Computed values

| Compound | Space group | Functional | Volume [Å³ per atom] | measured |
|---|---|---|---|---|
| CaB5O8(OH)·H2O | P2_1/c, No. 14 | r²SCAN+rVV10 | 9.4 | volume 9.61 Å³/atom (diffraction) |
| C12H19NNiSi | P-1, No. 2 | r²SCAN+rVV10 | 9.1 | - |
| Cs2LiVS4 | Fddd, No. 70 | r²SCAN+rVV10 | 29.5 | volume 29.98 Å³/atom (diffraction) |
| Cu2InRuO6 | C2/c, No. 15 | r²SCAN+U | 11.9 | - |
| VMnGaC | P-3m1, No. 164 | r²SCAN | 11.6 | - |
| FeCoP6 | C2/m, No. 12 | r²SCAN | 14.4 | - |
| Ba2Pt3AuGe4 | P-4m2 | r²SCAN | 21.3 | - |
| YCo2Ni | R-3m | r²SCAN | 14.4 | - |
| Co5RhSe12 | C2/m, No. 12 | r²SCAN+rVV10 | 18.5 | - |
| C15 CaPt2 | - | r²SCAN | 18.7 | - |
| Mg5Ag3 | I4/mcm | r²SCAN | 19.3 | - |
| RbPm(SeO4)2 | P-3, No. 147 | r²SCAN | 18.6 | - |
| LiAmS2 | R-3m, No. 166 | r²SCAN | 21.3 | - |
| Ti2Pd3Au6 | C2/m | r²SCAN | 16.2 | - |
| SrCuTe2Se4 | I-42m, No. 121 | r²SCAN+rVV10 | 26.0 | - |
| TiVB4 | Immm, No. 71 | r²SCAN | 8.1 | - |
| La4NiAg3 | P4/mmm, No. 123 | r²SCAN | 26.2 | - |
| SrMgAl | Imma | r²SCAN | 27.0 | - |
| K3AcPu2Te6 | C2/m, No. 12 | r²SCAN+rVV10 | 38.0 | - |
| Y8CSe3S4 | R-3m, No. 166 | r²SCAN | 21.8 | - |
| NiPt6Cu2 | Fmmm, No. 69 | r²SCAN | 14.0 | - |
| RaPuO4(OH)·H2O | P-1, No. 2 | r²SCAN+U | 13.5 | - |
| CaFeB14 | Imma, No. 74 | r²SCAN | 8.0 | - |
| Au5Sn | Cmmm | r²SCAN | 18.5 | Au5Sn (R32): volume 17.88 Å³/atom (diffraction) |